Calculations on ordered PdSi2.5Ge0.5P2 (P1, triclinic) ([010] axis strained uniaxially by -3%) with PBEsol0 yield a calculated E_gap of 1.08 eV. Calculations on CsCl-type TiPd (under 7.5 GPa pressure) with r2SCAN-L yield a volume of 15.2 Å³/atom. As measured, TiPd (Pm-3m) at ambient pressure has a volume of 16.08 Å³/atom (diffraction). With HSE12, we obtain for Ga5AsSb4 (I-4) a calculated E_gap of 1.14 eV. In the lab, GaAs0.2Sb0.8 (alloy, F-43m) shows a band gap of 0.68 eV (polycrystal, 300 K, optical). With evGW@r2SCAN, we obtain for SiGe (P-3m1) a calculated E_gap of 1.09 eV. When Si0.5Ge0.5 (alloy, amorphous) is measured, the optical gap is 1.43 eV (film, hydrogenated a-Si,Ge:H, about 50 at.% Ge, magnetron sputtered, Tauc plot). With hybrid DFT (HSE06), we obtain for SrMgAg5 (I-4m2, tetragonal) ((001)-plane biaxial strain: -1%) a calculated E_gap of 0.00 eV. Calculations on ordered Mo0.5W0.5O3 (P4mm, tetragonal) ((001)-plane biaxial strain: -1%) with DFT (r2SCAN) yield a strain energy E_s of 3.691 meV atom⁻¹ and an average in-plane normal stress (+ tensile, − compressive) of -4.030 GPa. Calculations on Pb7SnS6Se2 (P2/m, monoclinic) ((100)-plane biaxial strain: -1.5%) with PBE0 yield a calculated smallest direct gap of 0.959 eV. With TPSS, we obtain for MgBiSeS (R3m, rhombohedral) a density of states within about 0.2 eV of the Fermi energy of 0.325 states/eV per atom and an average electron speed at the Fermi level of 5.832 10⁵ m/s. Calculations on Ni5CuIn9 (P31m) with DFT-PBEsol yield a ΔE_f of -0.17 eV/atom. Calculations on C7F9N (Fdd2) with HSE06+D3(BJ) (remark: doubtful: it includes the strain energy of another functional's geometry) yield a ΔE_f of -1.12 eV/atom. Calculations on MgVO3 (Cmcm, orthorhombic) ((010)-plane biaxial strain: -2%) with OFR2 yield a spectral reflectance at 589 nm of 15.04 %, an index of refraction at 589 nm of 2.103, an optical constant k at λ = 589 nm of 0.522, an index of refraction at 193 nm of 2.131 and an optical constant k at λ = 193 nm of 1.000. Calculations on Zr2PtNi3In2 (P-4m2, tetragonal) with DFT-PBEsol yield a ΔE_f of -0.54 eV/atom. With DFT-PBEsol, we obtain for Rh7In (Fm-3m, cubic) a density of states within about 0.2 eV of the Fermi energy of 1.035 states/eV per atom, a G_VRH of 137.2 GPa, an isotropic Young's modulus in the Voigt–Reuss–Hill (VRH) scheme of 349.9 GPa, a single-crystal elastic constant C11 of 383.7 GPa, a single-crystal elastic constant C12 of 197.9 GPa and a single-crystal elastic constant C44 of 178.1 GPa. Calculations on ordered SrHf0.5Zr0.5Sb2 (P2/m, monoclinic) with PET-MAD-S 1.6 (machine-learned potential) yield a volume of 30.1 Å³/atom. Calculations on TiAu2 (I4/mmm, tetragonal) ((110)-plane biaxial strain: +0.75%) with DFT-PBEsol yield an a-axis length of 3.428 Å, a unit-cell edge length c of 8.563 Å, a theoretical density of 14.59 g/cm3, a mean NN distance of 2.790 Å, a minimum distance from Ti to its nearest neighbors of 2.790 Å and a longest center-to-vertex distance in the Ti coordination polyhedron of 2.874 Å. In the lab, unstrained TiAu2 (C11b, I4/mmm) shows a = 3.419, c = 8.514 Å. Calculations on Zn3InAlS6 (R3) (on the lattice of Zn3InAlSe6) with DFT-PBEsol yield a m_h* (harmonic average over directions) of 0.800 m_e. With DFT-PBEsol, we obtain for Li2SnP2 (P-3m1) a density of states within about 0.2 eV of the Fermi energy of 0.152 states/eV per atom. Calculations on NiAs-type scandium monotelluride (+2.25% shear, axes [1-100] and [11-20]) with MS0 yield a density of states within about 0.2 eV of the Fermi energy of 0.722 states/eV per atom, a strain energy E_s of 1.186 meV atom⁻¹ and a shear stress component of 0.643 GPa. With PBEsol+DMFT, we obtain for paramelaconite (Cu4O3) ((110)-plane biaxial strain: -0.8%) a maximum PM-phase persistent d-shell moment of 0.839 Bohr magnetons and a max. d-shell μ_inst of 0.944 Bohr magnetons. With rVV10, we obtain for C32H22CuN8O4S4 (P1) a volume of 11.1 Å³/atom. Experimentally, it has a volume of 11.68 Å³/atom (293 K, diffraction). Calculations on D03 Fe3Ge (treated as non-magnetic) with DFT (LDA) (remark: doubtful: it includes the strain energy of another functional's geometry) yield a ΔE relative to the FM-initialized calculation of 279.2 meV per Fe atom. With HSE06@PBE, we obtain for BaPbSn2O6 (P4/mmm, tetragonal) a calculated E_gap of 2.85 eV. Calculations on NbSn2S6 (R-3, rhombohedral) with r2SCAN+rVV10 yield a ΔE_f of -0.75 eV/atom. With DFT (r2SCAN), we obtain for RhPd4Zn5 (P4/mmm) (+1% uniaxial strain along [001]) an a-axis length of 3.042 Å, a unit-cell edge length c of 14.99 Å, a theoretical density of 10.24 g/cm3, a mean NN distance of 2.608 Å, a minimum distance from Rh to its nearest neighbors of 2.584 Å and a longest center-to-vertex distance in the Rh coordination polyhedron of 2.584 Å. With HSE06+D3(BJ), we obtain for ordered WVS2.5Te1.5 (P3m1, trigonal) a magnetic moment per atom of 0.17 μ_B/atom. Calculations on Au6CdPb (Pmm2) with DFT-PBEsol yield a K_0 of 115 GPa. With SCAN+rVV10, we obtain for Co2GaGe (Fm-3m, cubic) ([111] axis strained uniaxially by +0.75%) a magnetic moment per atom of 0.37 μ_B/atom. With DFT-PBEsol, we obtain for Lu2SiSe (R-3m, rhombohedral) (fixed Sc2SiSe cell) a density of states within about 0.2 eV of the Fermi energy of 0.272 states/eV per atom and an average electron speed at the Fermi level of 5.123 10⁵ m/s. Calculations on Sc3Pd2Ag (P4/mmm) with vdW-DF-cx yield a density of states within about 0.2 eV of the Fermi energy of 0.753 states/eV per atom. Calculations on Pb2Zr3O8 (C2/m, monoclinic) ((010)-plane biaxial strain: +0.5%) with PET-MAD-S 1.6 (machine-learned potential) yield a strain energy E_s of 0.289 meV atom⁻¹ and an average in-plane normal stress (+ tensile, − compressive) of 0.572 GPa. Calculations on Ta4Ni (I4/m, tetragonal) with PET-OMat-S (machine-learned potential) (remark: without LO-TO splitting) yield an ω_max(Γ) of 184 1/cm. Calculations on CoPt2 (I4_1/amd, tetragonal) (spin-polarized, FM) with optPBE-vdW yield a density of states within about 0.4 eV of the Fermi energy of 1.212 states/eV per atom, a spin polarization near the Fermi level of -45.52 % and a maximum local spin moment of 1.908 Bohr magnetons.